{"formula": "CoFe", "sg": "Pm-3m, no. 221", "expt.": "volume 11.66 Å³/atom (diffraction)", "xc": "MACE-MPA-0 (machine-learned potential)", "cell volume per atom [Å³ per atom]": 11.7}
{"formula": "GeO8SiSn2", "sg": "Pm, no. 6", "xc": "PBE", "cell volume per atom [Å³ per atom]": 11.0}
{"formula": "AlIn2P2Sb", "sg": "Imm2, no. 44", "xc": "PBEsol", "cell volume per atom [Å³ per atom]": 26.4}
{"formula": "MgCdGe2As4", "sg": "I-4", "xc": "LDA", "cell volume per atom [Å³ per atom]": 24.6}
{"formula": "WMoTe4", "sg": "Pmma", "xc": "rVV10", "cell volume per atom [Å³ per atom]": 26.6}
{"formula": "Ni2Cu3", "sg": "Immm", "xc": "vdW-DF-C09", "cell volume per atom [Å³ per atom]": 10.9}
{"formula": "AlGa3P3Sb", "sg": "Cm, no. 8", "xc": "PBE", "cell volume per atom [Å³ per atom]": 23.0}
{"formula": "Co2NiSi6", "sg": "I4/mmm", "xc": "PBEsol", "cell volume per atom [Å³ per atom]": 12.6}
{"formula": "As3In4Sb", "sg": "P-43m, no. 215", "xc": "LDA", "cell volume per atom [Å³ per atom]": 28.6}
{"formula": "zinc blende magnesium telluride", "expt.": "MgTe (P63mc): volume 32.42 Å³/atom (diffraction)", "xc": "r²SCAN", "cell volume per atom [Å³ per atom]": 33.7}
{"formula": "IrO2", "sg": "P42/mnm", "expt.": "volume 10.68 Å³/atom (diffraction)", "xc": "LDA", "cell volume per atom [Å³ per atom]": 10.3}
{"formula": "layered hexagonal aluminium nitride", "expt.": "AlN (P63mc): volume 10.43 Å³/atom (diffraction)", "xc": "PBE", "cell volume per atom [Å³ per atom]": 9.9}
{"formula": "GaIn2Sn3", "sg": "I-4m2, no. 119", "xc": "r²SCAN", "cell volume per atom [Å³ per atom]": 26.0}
{"formula": "AsIn3P2", "sg": "C2221, no. 20", "xc": "PBE+D3(BJ)", "cell volume per atom [Å³ per atom]": 26.8}
{"formula": "Ni2CuZn", "sg": "Fm-3m", "xc": "PET-OMat-S (machine-learned potential)", "cell volume per atom [Å³ per atom]": 11.6}
{"formula": "AlAs3Ga2", "sg": "Cc, no. 9", "xc": "PBEsol+D3", "cell volume per atom [Å³ per atom]": 22.6}
{"formula": "CdZn3Se2Te2", "sg": "Cmm2", "xc": "Stillinger-Weber (force field)", "cell volume per atom [Å³ per atom]": 26.8}
{"formula": "MgO2Zn", "sg": "R-3m, no. 166", "xc": "PBEsol", "cell volume per atom [Å³ per atom]": 9.5}
{"formula": "β-HGaO2", "sg": "Pmn21", "expt.": "HGaO2 (Pnma): volume 8.19 Å³/atom (diffraction)", "xc": "PBE", "cell volume per atom [Å³ per atom]": 8.2}
{"formula": "In4SbPAs2", "sg": "Pm", "xc": "PET-OMAD-S (machine-learned potential)", "cell volume per atom [Å³ per atom]": 29.0}
{"formula": "Pt4SiGe3", "sg": "Pm", "xc": "MACE-MPA-0 (machine-learned potential)", "cell volume per atom [Å³ per atom]": 16.4}
{"formula": "Cs4SnGeI12", "sg": "R-3m", "xc": "r²SCAN+D3(BJ)-ATM", "cell volume per atom [Å³ per atom]": 43.4}
{"formula": "Al4Ta", "sg": "C2/m, no. 12", "xc": "PET-OMAD-S (machine-learned potential)", "cell volume per atom [Å³ per atom]": 16.5}
{"formula": "FeB4 (iron tetraboride)", "sg": "Pnnm, no. 58", "expt.": "volume 7.28 Å³/atom (diffraction)", "xc": "MACE-MPA-0 (machine-learned potential)", "cell volume per atom [Å³ per atom]": 7.0}
{"formula": "Al2ILa2", "sg": "P63/mmc, no. 194", "expt.": "volume 29.14 Å³/atom (diffraction)", "xc": "PET-OMAD-S (machine-learned potential)", "cell volume per atom [Å³ per atom]": 28.2}
{"formula": "TiW2", "sg": "Fmmm, no. 69", "xc": "PET-OMAD-S (machine-learned potential)", "cell volume per atom [Å³ per atom]": 15.7}
{"formula": "Cl3IK4Na4O2", "sg": "Amm2, no. 38", "xc": "r²SCAN", "cell volume per atom [Å³ per atom]": 27.4}
{"formula": "Ge2SeSnTe2", "sg": "P3m1, no. 156", "xc": "PBEsol", "cell volume per atom [Å³ per atom]": 26.3}
{"formula": "O6PbSrTi2", "sg": "I-42m, no. 121", "xc": "LDA", "cell volume per atom [Å³ per atom]": 11.6}
{"formula": "LiBiO3", "sg": "R-3c", "xc": "SevenNet-0+D3(BJ) (machine-learned potential)", "cell volume per atom [Å³ per atom]": 12.3}
{"formula": "CoFe2Ni", "sg": "Imm2, no. 44", "xc": "PET-OMat-S (machine-learned potential)", "cell volume per atom [Å³ per atom]": 11.2}
{"formula": "O3ScY", "sg": "C2/m, no. 12", "xc": "PBEsol", "cell volume per atom [Å³ per atom]": 12.1}